Simulation summary

Formula & Symmetry & Case & experiment & Method & Result \\
\hline
tetragonal SrCs2F4 & I4/mmm, No. 139 & - & - & DFT (r2SCAN) & energy of formation -3.43 eV per atom \\
rhombohedral ScAcF6 & R-3m, No. 166 & 8 GPa & - & DFT (PBEsol) & volume 12.6 Å³ per atom \\
monoclinic TaInO4 & C2/m, No. 12 & under uniaxial strain of -0.75% in the [010] direction & unstrained TaInO4 (P2/c): volume = 11.98 Å³/atom (diffraction) & DFT (PBEsol) & volume 14.2 Å³ per atom \\
monoclinic Zr3S2SeTe3 & Cm, No. 8 & 6 GPa & - & r²SCAN+rVV10 & computed band gap 0.00 eV \\
1T-SiTe2 & P-3m1 & +2.4% biaxial strain in the (0001) plane, other dimensions held & - & M06-SX & density of states within about 0.2 eV of the Fermi level 0.286 states/eV per atom; mean Fermi velocity 5.662 10⁵ m/s \\
orthorhombic Mg3STe2 & Imm2, No. 44 & - & - & DFT (PBEsol) & mean electron mass 0.20 electron masses \\
KScTe2 & P63/mmc & on the lattice of RbScTe2 & - & DFT-LDA & computed band gap 0.59 eV \\
orthorhombic CuCsSe & Cmcm, No. 63 & - & - & DFT (r2SCAN) & mean electron mass 0.51 electron masses \\